{"compound": "body-centered cubic tungsten", "experiment": "volume 15.85 Å³/atom (diffraction)", "method": "GFN1-xTB (tight binding)", "volume [Å³/atom]": 17.1}
{"compound": "PbZnSSe", "space_group": "R3m, no. 160", "system": "2 GPa", "method": "r2SCAN+rVV10", "volume [Å³/atom]": 26.0}
{"compound": "SrRu2GeAs", "space_group": "Cm, no. 8", "method": "DFT-r2SCAN", "volume [Å³/atom]": 19.3}
{"compound": "MoIr3Si5", "space_group": "P3m1", "method": "DFT-PBEsol", "volume [Å³/atom]": 15.6}
{"compound": "CoAg3C6N6", "space_group": "P-31m, no. 162", "method": "DFT-PBEsol", "remark": "doubtful: two programs disagree under PBEsol", "volume [Å³/atom]": 17.4}
{"compound": "InAl3PAs3", "space_group": "Pmm2, no. 25", "system": "uniaxial strain ε = -1.6% along [001]", "method": "DFT-HSE06", "volume [Å³/atom]": 23.3}
{"compound": "MoGe3S4Se4", "space_group": "P3m1, no. 156", "method": "rev-vdW-DF2", "volume [Å³/atom]": 20.9}
{"compound": "laitakarite (Bi4Se3)", "space_group": "R-3m, no. 166", "experiment": "volume 30.08 Å³/atom (diffraction)", "method": "r2SCAN+rVV10", "volume [Å³/atom]": 30.7}
{"compound": "Mg2Y3", "space_group": "P4/mmm, no. 123", "system": "4.5 GPa", "method": "MEAM (force field)", "volume [Å³/atom]": 25.6}
{"compound": "TaNbB4", "space_group": "Cmmm", "method": "r2SCAN+SOC", "volume [Å³/atom]": 9.2}
{"compound": "Hf3Sn", "space_group": "Pm-3n, no. 223", "method": "WC", "volume [Å³/atom]": 21.1}
{"compound": "C5H5N3O", "space_group": "P-1, no. 2", "experiment": "volume 9.55 Å³/atom (10 K, diffraction)", "method": "rVV10", "volume [Å³/atom]": 9.3}
{"compound": "W2ZrS5Te", "space_group": "P3m1, no. 156", "method": "SCAN+rVV10", "volume [Å³/atom]": 20.4}
{"compound": "SrNiGe3", "space_group": "I4mm, no. 107", "method": "PET-OMat-S (machine-learned potential)", "volume [Å³/atom]": 19.5}
{"compound": "TiMo3Si2C6", "space_group": "P3m1, no. 156", "method": "DFT-r2SCAN", "volume [Å³/atom]": 12.0}
{"compound": "Ti5Co6Cu", "space_group": "Immm", "system": "+3% uniaxial strain along [001]", "method": "EAM (force field)", "remark": "doubtful: it relaxed to a cell whose proportions differ from the given one's by over 8%", "volume [Å³/atom]": 13.8}
{"compound": "C3H3BrN2O3", "space_group": "P21/m, no. 11", "system": "(100) plane strained biaxially by -0.5%", "method": "r2SCAN+D3(BJ)", "volume [Å³/atom]": 11.7}
{"compound": "C5H9NO6S", "space_group": "P-1, no. 2", "experiment": "volume 10.08 Å³/atom (295 K, diffraction)", "method": "PET-OMAD-S+D3(BJ) (machine-learned potential)", "volume [Å³/atom]": 9.3}
{"compound": "Na2AuCoO4", "space_group": "Pm", "system": "at 4 GPa", "method": "DFT-PBEsol", "volume [Å³/atom]": 12.6}
{"compound": "NaIn2LaP2", "space_group": "P-3m1, no. 164", "method": "PET-OMAD-S (machine-learned potential)", "volume [Å³/atom]": 22.2}
{"compound": "K2AgLaCl6", "space_group": "Fm-3m, no. 225", "method": "DFT-r2SCAN", "volume [Å³/atom]": 32.1}
{"compound": "GeBi2Se2Te2", "space_group": "R-3m, no. 166", "method": "MS-B86bl", "volume [Å³/atom]": 27.9}
{"compound": "Cr3FeCo4", "space_group": "P21/m", "method": "DFT-PBEsol", "volume [Å³/atom]": 10.2}
{"compound": "VMo8", "space_group": "I4/mmm, no. 139", "system": "(001) plane strained biaxially by +1.6%", "method": "DFT-r2SCAN", "volume [Å³/atom]": 15.7}